Calculated properties

* Cd2HgS2Te (P3m1, No. 156), (11-20) face, 8.6-Å-thick slab: GGA-PBE electron affinity (EA) 4.12 eV
* ThCr2Si2-type BaRu2As2 (I4/mmm, No. 139), (101) face, 4.0-Å-thick slab: GGA-PBE electron affinity (EA) 4.14 eV
* ZrHfO4 (I-4m2, No. 119), (100) face, 6.0-Å-thick slab: revPBE electron affinity (EA) 2.62 eV
* CuInTe2 (I-42d), (110) surface, 4.4 Å film: DFT-LDA electron affinity (EA) 4.08 eV
* Bi2Te3 (R-3m), sheet, 3 layers: DFT-LDA electron affinity (EA) 4.52 eV; vs experiment: Bi2Te3 (R-3m): electron affinity = 5.2 eV
* CoAlO3 (R-3, No. 148), (0001) face, 4.3-Å-thick slab: TPSS electron affinity (EA) 2.60 eV
* CdHgBr4 (C2/m, No. 12), 2D sheet, 2 ML: PBEsol+D3(BJ) electron affinity (EA) 5.10 eV
* theta-Al2O3, (100) face, 11.6-Å-thick slab: PBE+D3(BJ) electron affinity (EA) 2.60 eV; vs experiment: Al2O3 (phase not stated): electron affinity = 1.35 eV
* GeSi5 (P3m1, No. 156), (11-20) face, slab thickness 3.9 Å, H-passivated: GGA-PBEsol electron affinity (EA) 3.00 eV
* SnGeSTe (R3m, No. 160), (11-20) face, 4.2-Å-thick slab: GGA-PBE electron affinity (EA) 3.76 eV
* PbTe (Fm-3m, No. 225), (110) face, 4.5-Å-thick slab: DFT-LDA electron affinity (EA) 3.87 eV; vs experiment: PbTe (Fm-3m): electron affinity = 4.6 eV (photoemission)
* beta-GaS (P63/mmc, No. 194), 2D sheet, 1 layer thick: PBE+D3(BJ) electron affinity (EA) 3.69 eV
* t-LaNbO4, (001) face, 5.9-Å-thick slab: GGA-PBE electron affinity (EA) 2.61 eV
* ZnTe, thin film exposing the (10-10) face, t ≈ 7 Å, outermost Te atoms replaced with Se: AM05 electron affinity (EA) 3.79 eV
* Bi2Sb2SeTe5, sheet: PW91 (remark: doubtful) electron affinity (EA) 4.28 eV
* WS2, sheet: GGA-PBE electron affinity (EA) 3.57 eV
* TlGaPAs (R3m, No. 160), (11-20) face, 6.2-Å-thick slab: HSE electron affinity (EA) 4.40 eV
* Pb5Se4Te (C2/m, No. 12), (100) face, 18.9-Å-thick slab: GGA-PBEsol electron affinity (EA) 4.04 eV
* Si2CGe (Pmn21, No. 31), (100) face, 10.1-Å-thick slab: GGA-PBEsol electron affinity (EA) 4.63 eV
* SnGeSeTe (Pm), sheet, 1 layer: rev-vdW-DF2 (remark: doubtful) electron affinity (EA) 4.36 eV
* KInS2 (R-3m, No. 166), (11-20) face, 7.9-Å-thick slab: r²SCAN+rVV10 electron affinity (EA) 2.55 eV
* GeSiO4 (Cmmm, No. 65), (010) face, 6.2-Å-thick slab: GGA-PBE electron affinity (EA) 5.52 eV
* Sn3TeSe5, 2D sheet: PBEsol+D3(BJ) (remark: doubtful) electron affinity (EA) 5.22 eV
* In5PAs4 (R3m, No. 160), (11-20) face, 6.4-Å-thick slab: WC electron affinity (EA) 4.43 eV